First-principles data

| Crystal | Space group | Case | expt. | Functional | Remark | Result |
|---|---|---|---|---|---|---|
| orthorhombic ordered In0.25Ga0.75Se | Pmm2, No. 25 | neutral point defect Ga_In, 32-atom cell, from the pure elements | - | HSE06+D3(BJ) | doubtful: it includes the strain energy of another functional's geometry | formation enthalpy -0.03 eV |
| orthorhombic TiNbCo2Cu | Pmc21, No. 26 | - | - | DFT-r2SCAN | - | Debye temperature from elastic constants 411.1 K |
| tetragonal YScRhPt(110) | P4mm, No. 99 | 4.7 Å film | - | DFT-HSE06 | - | work function φ 3.30 eV |
| rhombohedral RbLaSe2(11-20) | R-3m, No. 166 | 8.8 Å film | - | r2SCAN+D3(BJ) | - | E_vac − E_CBM 1.92 eV |
| orthorhombic SrHfO3 | Pnma, No. 62 | point defect Ca_Hf, 1 in 8 | SrHfO3 (Pnma): band gap = 6.1 eV (film, spectroscopic ellipsometry) | MS0 | - | calculated max. energy gap near E_F 4.362 eV; calculated energy gap between occupied and unoccupied states 0.000 eV |
| hexagonal La2Cu3Al | P63/mmc, No. 194 | neutral point defect Cu_Al, 36-atom cell | - | DFT-r2SCAN | - | density of electronic states g(E) within roughly 0.4 eV on either side of the Fermi level 0.509 states/eV per atom |
| tetragonal CuIn4(001) | P4/nbm, No. 125 | 5.8 Å film | - | HSEsol | - | calculated bandgap energy 0.00 eV |
| MnNi5P | P4/mmm | Cu substituting for Ni (11-fold site), 1 in 20 | - | SevenNet-l3i5 (machine-learned potential) | - | energy of substitution 0.48 eV |
| monoclinic AsS2 | C2, No. 5 | freestanding sheet, 3 layers | - | r2SCAN+D3(BJ)-ATM | - | E_vac − E_CBM 3.66 eV |
| rhombohedral ordered Mg0.2Hg0.8Te(010) | R3m, No. 160 | 9.2 Å film | - | DFT-PBEsol | - | E_vac − E_VBM 5.06 eV |
| tetragonal ordered Ga0.2Al0.8N(100) | I-4, No. 82 | 3.5 Å film | - | DFT-r2SCAN | - | E_vac − E_VBM 5.65 eV |
| Ta2NbWS8 | P-6m2 | neutral Nb-on-Ta antisite, 36-atom cell | - | HSE06+D3(BJ) | - | density of electronic states g(E) within roughly 0.4 eV on either side of the Fermi level 0.428 states/eV per atom |
| trigonal In2GaSe2S | P3m1, No. 156 | neutral point defect V_In (next to 1 Ga and 3 S), 36-atom cell | - | DFT (LDA) | doubtful: the moment doesn't fit the electron count, so bands are partly filled on this k-mesh | total spin moment per cell 0.625 μ_B; largest single-site spin moment (m_max) 0.073 μ_B |
| monoclinic PbCO2Cl | C2/m, No. 12 | - | - | evGW@r2SCAN | - | calculated max. energy gap near E_F 5.810 eV; calculated energy gap between occupied and unoccupied states 5.810 eV |
| cubic HfPdCuIn | F-43m, No. 216 | - | - | DFT-r2SCAN | - | average volume per atom 16.8 Å3/atom |
| tetragonal MgIrCu2 | P4/mmm, No. 123 | neutral point defect Mg_Cu, 32-atom cell, from the pure elements | - | MACE-MPA-0 (machine-learned potential) | - | formation enthalpy -0.24 eV |
| monoclinic Cd2SnBr6 | C2/m, No. 12 | neutral point defect V_Br (next to 1 Cd and 2 Sn), 36-atom cell, from the pure elements | - | PET-OMat-S+D3(BJ) (machine-learned potential) | - | formation enthalpy 2.41 eV |
| hexagonal NbMo3S4Se4 | P-6m2, No. 187 | point defect As_Se (next to 3 Nb), 1 in 16 | - | HSEsol | - | density of electronic states g(E) within roughly 0.4 eV on either side of the Fermi level 0.167 states/eV per atom |
| BaMoF6 | R-3 | V substituting for Mo, 1 in 4 | - | DFT-HSE06 | - | total spin moment per cell 7 μ_B; largest single-site spin moment (m_max) 1.734 μ_B; density of electronic states g(E) within roughly 0.4 eV on either side of the Fermi level 0.000 states/eV per atom |
| orthorhombic Ag2ZnI4 | Pmn21, No. 31 | point defect Ga_Zn, 1 in 4 | - | DFT-PBEsol | - | energy of substitution 1.09 eV |
| hexagonal PdSn(10-10) | P63/mmc, No. 194 | 14.1 Å film | - | DFT (LDA) | - | density of electronic states g(E) within roughly 0.2 eV on either side of the Fermi level 0.546 states/eV per atom |
| Tl2ZnF4 | I4/mmm | (100) surface, 6.2 Å film | - | DFT-HSE06 | - | E_vac − E_VBM 6.69 eV |
| tetragonal TlInF3(100) | I4/mmm, No. 139 | 8.6 Å film | - | DFT (LDA) | - | E_vac − E_CBM 3.56 eV |
| monoclinic ordered Al0.375In0.625P | C2/m, No. 12 | - | - | DFT-HSE06 | doubtful: it includes the strain energy of another functional's geometry | AlP–InP mixing energy (P63/mmc endmembers as reference) 54.19 meV per atom |
| tetragonal ordered Mg0.4Hg0.2Zn0.4Se | I-4m2, No. 119 | - | - | DFT-PBEsol | - | average volume per atom 25.1 Å3/atom |
| Nb8Pd | - | thin (001)-oriented layer, about 14 Å thick ({110} on the underlying cubic axes) | - | DFT-PBEsol | - | density of electronic states g(E) within roughly 0.2 eV on either side of the Fermi level 1.137 states/eV per atom |
| triclinic Cd3Hg2ZnTe6 | P1, No. 1 | neutral point defect V_Te (site 1 of 6), 36-atom cell, from the pure elements | - | DFT-r2SCAN | doubtful: it includes the strain energy of another functional's geometry | formation enthalpy 1.70 eV |
| cubic Ti3Ga | Pm-3n, No. 223 | neutral point defect Ga_Ti, 32-atom cell | - | DFT-r2SCAN | - | density of electronic states g(E) within roughly 0.4 eV on either side of the Fermi level 1.172 states/eV per atom |
| Ba3Zn4Ge2 | C2/m | (110) surface, 12.4 Å film | - | HISS | - | calculated bandgap energy 0.00 eV |
| xenotime-type ScAsO4 | - | - | - | LDA+U | - | m_e* 0.54 m0 |
| LaScO2Se | Cmcm | - | - | DFT-r2SCAN | - | average volume per atom 18.1 Å3/atom |
| tetragonal Sc2MnGe2 | P4/mbm, No. 127 | - | - | DFT-HSE06 | not the ground state | density of electronic states g(E) within roughly 0.4 eV on either side of the Fermi level 0.365 states/eV per atom; spin polarisation of the electronic states near the Fermi level -15.19 %; largest single-site spin moment (m_max) 4.356 μ_B |